Simulation summary

Calculations on AlFeBi₂O₆ (R3̄, #148) (biaxial ε∥ = -2%, (0001) plane) with DFT (PBE) yield a maximum atom-resolved spin moment of 3.978 Bohr magnetons, a strain energy of 10.53 meV/atom and a mean in-plane stress σ∥ (positive = tensile) of -6.936 GPa. With DFT-LDA, we obtain for CrGaO₃ (R3c, #161) a maximum atom-resolved spin moment of 2.627 Bohr magnetons. With DFT (PBEsol), we obtain for lead nickel tungstate (Fm3̄m, #225) ([001] axis strained uniaxially by +2%) a maximum atom-resolved spin moment of 1.588 Bohr magnetons, a strain energy of 2.115 meV/atom and a uniaxial stress (+ tensile, − compressive) of 2.874 GPa. Calculations on ordered Mn₅Ge₁.₅Si₁.₅ (P6̄2m, #189) with DFT (PBE) yield a maximum atom-resolved spin moment of 2.970 Bohr magnetons. Calculations on FeCrO₃ (R3c, #161) (biaxial ε∥ = +2%, (0001) plane) with DFT (PBEsol) yield a maximum atom-resolved spin moment of 3.623 Bohr magnetons. Calculations on Co₆Y₂Ba₄O₁₃ (Fmmm, #69) with PBE+U yield a maximum atom-resolved spin moment of 2.590 Bohr magnetons. With PBE+U, we obtain for NiO (R-3m) (+3% uniaxial strain along [11-20]) a maximum atom-resolved spin moment of 1.712 Bohr magnetons. Measurements on unstrained NiO (rhombohedral, R-3m) find an ordered moment of 2 μB (for Ni, neutron diffraction). With PBE+U, we obtain for CoFe₂GdGe₂ (P6/mmm, #191) a maximum atom-resolved spin moment of 7.040 Bohr magnetons. With SCAN, we obtain for a 2D sheet of Bi₂MnTe₄ a maximum atom-resolved spin moment of 4.370 Bohr magnetons. With r2SCAN meta-GGA, we obtain for silver manganese phosphate (P1̄, #2) a maximum atom-resolved spin moment of 4.570 Bohr magnetons. With PBE+U, we obtain for Cr₅Sr₅O₁₄ (P3̄m1, #164) a maximum atom-resolved spin moment of 2.850 Bohr magnetons. Calculations on MoVSe₂Te₂ (P3m1, #156) (in the TaMoSe₂Te₂ lattice) with PBE+D3(BJ) yield a maximum atom-resolved spin moment of 0.857 Bohr magnetons. With r2SCAN meta-GGA, we obtain for Zn₄Mn₃Cr (P4/mmm, #123) (remark: not the ground state) a maximum atom-resolved spin moment of 3.577 Bohr magnetons. Calculations on Cr₂CuF₇ (C2/c, #15) with PBE+U yield a maximum atom-resolved spin moment of 2.910 Bohr magnetons. With r2SCAN meta-GGA, we obtain for RbFeF4 (P4/mmm) (+3% biaxial strain in the (001) plane) (remark: doubtful: the result may have an error that comes from the set-up or the analysis) a maximum atom-resolved spin moment of 3.925 Bohr magnetons. With PBEsol+U, we obtain for a 2D sheet of manganous iodide a maximum atom-resolved spin moment of 4.405 Bohr magnetons. Calculations on In₂Co₂Ba₄O₉ (Fmmm, #69) with PBE+U yield a maximum atom-resolved spin moment of 2.510 Bohr magnetons. With r2SCAN meta-GGA, we obtain for Mo₂NiCoO₈ (C2/m, #12) a maximum atom-resolved spin moment of 2.690 Bohr magnetons. Calculations on InCrO3 (Pna21) (spins alternating (001) planes) with PBE+U yield a maximum atom-resolved spin moment of 2.984 Bohr magnetons. In the lab, InCrO3 (Pnma) shows an ordered moment of 2.5 μB (for Cr, at 1.5 K, by neutron diffraction, on a polycrystal). With r2SCAN+rVV10, we obtain for CaMnSe2 (I41/amd) a maximum atom-resolved spin moment of 4.472 Bohr magnetons. With PW91, we obtain for Co₂EuAs₂ (I4/mmm, #139) a maximum atom-resolved spin moment of 6.648 Bohr magnetons. Calculations on Fe₂Lu₅C₇ (Cmmm, #65) with DFT (PBE) yield a maximum atom-resolved spin moment of 0.970 Bohr magnetons. Calculations on bismuth nickel oxide (R3c, #161) (biaxial ε∥ = +1.5%, (112̄0) plane) with DFT (PBE) yield a maximum atom-resolved spin moment of 0.647 Bohr magnetons, a strain energy of 2.502 meV/atom and a mean in-plane stress σ∥ (positive = tensile) of 2.449 GPa. When unstrained BiNiO3 (P-1) is measured, the ordered moment is 1.76 μB (for Ni, 5 K, neutron powder diffraction). Calculations on FeCaF₄ (I4/mcm, #140) with rSCAN yield a maximum atom-resolved spin moment of 3.706 Bohr magnetons. With PBEsol+U, we obtain for VZrHf₂O₈ (Cmmm, #65) (biaxial ε∥ = -1.2%, (001) plane) a maximum atom-resolved spin moment of 0.979 Bohr magnetons. With DFT (PBE), we obtain for CrBaO₂ (P4/mmm, #123) a maximum atom-resolved spin moment of 2.821 Bohr magnetons. With HSE06 hybrid DFT, we obtain for manganese monoselenide (P6₃/mmc, #194) (remark: not the ground state) a maximum atom-resolved spin moment of 4.296 Bohr magnetons. With PBE+U, we obtain for Cd₆Gd₂Si₃ (P6̄2m, #189) a maximum atom-resolved spin moment of 6.940 Bohr magnetons. With PBE+U, we obtain for Nb₂Cr₂Co₂O₉ (Cc, #9) a maximum atom-resolved spin moment of 3.690 Bohr magnetons. Calculations on Hf2Ti2CrN5 (Imm2) with DFT-LDA (remark: doubtful) yield a maximum atom-resolved spin moment of 2.045 Bohr magnetons. Calculations on Eu4Fe3B6 (R-3m) with PBE+U yield a maximum atom-resolved spin moment of 6.770 Bohr magnetons. Calculations on NaVP2S7 (C2) with LAK yield a maximum atom-resolved spin moment of 1.852 Bohr magnetons.